{"compound": "ordered Sn0.25Ge0.75", "space_group": "R-3m", "system": "+1% uniaxial strain along [11-20]", "method": "HSE12", "calculated bandgap [eV]": 0.00}
{"compound": "Li3PSSe3", "space_group": "Cm", "method": "evGW@r²SCAN", "calculated minimum direct energy gap [eV]": 4.353}
{"compound": "NbCr7", "space_group": "I4/mmm", "method": "HSE03", "volume [Å3/atom]": 12.0}
{"compound": "LaAuZn2Sn", "space_group": "Imm2", "method": "PBEsol", "enthalpy of formation [eV/atom]": -0.53}
{"compound": "AgAu2BaZn2", "space_group": "P-3m1", "method": "MACE-MPA-0 (machine-learned potential)", "lowest q = 0 optical phonon frequency ν_opt (minus sign if imaginary) [cm-1]": 46.76}
{"compound": "ordered Zn0.5Hg0.5TiO3", "space_group": "R3", "method": "BLYP", "transverse acoustic velocity vT in polycrystalline form [km/s]": 2.211, "Debye temperature from elastic constants [K]": 324.0}
{"compound": "CZr2", "space_group": "P-31m", "method": "SevenNet-0 (machine-learned potential)", "enthalpy of formation [eV/atom]": -0.61}
{"compound": "Mo3Cu", "space_group": "P2/m", "method": "PET-OMat-S (machine-learned potential)", "Voigt–Reuss–Hill shear modulus [GPa]": 68.13, "Hill-averaged Young's modulus [GPa]": 184.7, "Poisson's ratio from the Hill-averaged bulk and shear moduli": 0.355, "longitudinal wave speed cL in a polycrystal [km/s]": 5.577, "transverse acoustic velocity vT in polycrystalline form [km/s]": 2.643, "Debye temperature from elastic constants [K]": 359.3}
{"compound": "Na3TeH", "space_group": "Pm-3m", "method": "PBEsol on HSE06 bands + SOC", "directionally averaged electron mobility at 300 K [cm² V⁻¹ s⁻¹]": 83.66}
{"compound": "Hf2S3Se3Ti", "space_group": "R3", "method": "LDA", "enthalpy of formation [eV/atom]": -1.44}
{"compound": "Sc2InAlN4", "space_group": "Pm", "method": "MACE-MPA-0 (machine-learned potential)", "Voigt–Reuss–Hill shear modulus [GPa]": 48.27, "Hill-averaged Young's modulus [GPa]": 128.6, "Poisson's ratio from the Hill-averaged bulk and shear moduli": 0.332, "longitudinal wave speed cL in a polycrystal [km/s]": 6.623, "transverse acoustic velocity vT in polycrystalline form [km/s]": 3.320, "Debye temperature from elastic constants [K]": 464.0}
{"compound": "O8RuW3", "space_group": "Immm", "method": "HSE06", "calculated bandgap [eV]": 0.00}
{"compound": "CaCu2Zn3", "space_group": "P6/mmm", "method": "PET-OMAD-S (machine-learned potential)", "volume [Å3/atom]": 15.7}
{"compound": "BaPdZn2", "space_group": "R3m", "method": "HSE06", "enthalpy of formation [eV/atom]": -0.51}
{"compound": "CN2TaTi2", "space_group": "Imm2", "method": "PET-OMAD-S (machine-learned potential)", "enthalpy of formation [eV/atom]": -1.49}
{"compound": "ordered Ba0.5Sr0.5PtGe3", "space_group": "Amm2", "method": "MACE-MPA-0 (machine-learned potential)", "volume [Å3/atom]": 21.7}
{"compound": "ordered In0.5Al1.5NAs", "space_group": "Cm", "method": "MACE-MPA-0 (machine-learned potential)", "lowest q = 0 optical phonon frequency ν_opt (minus sign if imaginary) [cm-1]": 77.93}
{"compound": "HgMg2SeTe2", "space_group": "Cm", "method": "HSE06", "enthalpy of formation [eV/atom]": -0.87}
{"compound": "F6NiSr", "space_group": "R-3m", "system": "at 16 GPa", "method": "LDA", "volume [Å3/atom]": 9.9, "experimental value": "F6NiSr (R-3m) at ambient pressure: volume 12.02 Å³/atom (diffraction)"}
{"compound": "CsRb2Se4Ta", "space_group": "I-42m", "system": "on the lattice of CsRb2TaPo4", "method": "r²SCANh", "calculated minimum direct energy gap [eV]": 3.050}
{"compound": "Br2Cd", "space_group": "R-3m", "method": "r²SCAN+D4", "calculated bandgap [eV]": 3.50}
{"compound": "ordered Hf0.5Zr1.5P", "space_group": "I4mm", "method": "r2SCAN", "phonon-limited basal-plane resistivity at 300 K [μΩ-cm]": 32.64, "phonon-limited electrical resistivity ρc at 300 K [μΩ-cm]": 58.34, "λep": 0.597, "mean free path of electrons at 300 K [nm]": 4.344}
{"compound": "HfZrTa2Si2", "space_group": "I4mm", "method": "PET-MAD-S 1.6 (machine-learned potential)", "remark": "without LO-TO splitting", "highest-frequency Γ mode without LO–TO splitting [cm-1]": 349}
{"compound": "Na2AsPS4", "space_group": "P1", "method": "r2SCAN", "average electron effective mass [mₑ]": 0.71}
{"compound": "ordered Ag2TiSe0.5S0.5Te2", "space_group": "Cm", "method": "PET-MAD-S 1.6 (machine-learned potential)", "Debye temperature from elastic constants [K]": 131.8}
{"compound": "ISbSe", "space_group": "P6_3mc", "method": "HSE06+D3(BJ)", "volume [Å3/atom]": 30.6, "experimental value": "ISbSe (Pnma): volume 31.15 Å³/atom (diffraction)"}
{"compound": "KO2Rh", "space_group": "P-3m1", "method": "r²SCAN+D3(BJ)-ATM", "average electron effective mass [mₑ]": 1.07}
{"compound": "Sc3GaO", "space_group": "Pm-3m", "method": "SevenNet-l3i5 (machine-learned potential)", "volume [Å3/atom]": 16.4}
{"compound": "Cd3LiO4Tl", "space_group": "Cm", "method": "r²SCAN+D4", "calculated bandgap [eV]": 1.57}
{"compound": "Al2As2GaP", "space_group": "I-4m2", "method": "HSE06", "calculated minimum direct energy gap [eV]": 2.201}
{"compound": "ZrNi2Ge", "space_group": "P63/mmc", "method": "HSE06", "average DOS within approximately ±0.2 eV of the Fermi level [states/eV per atom]": 0.546}
{"compound": "Mg2NiSc2", "space_group": "Fmmm", "method": "PBEsol", "average DOS within approximately ±0.4 eV of the Fermi level [states/eV per atom]": 0.703}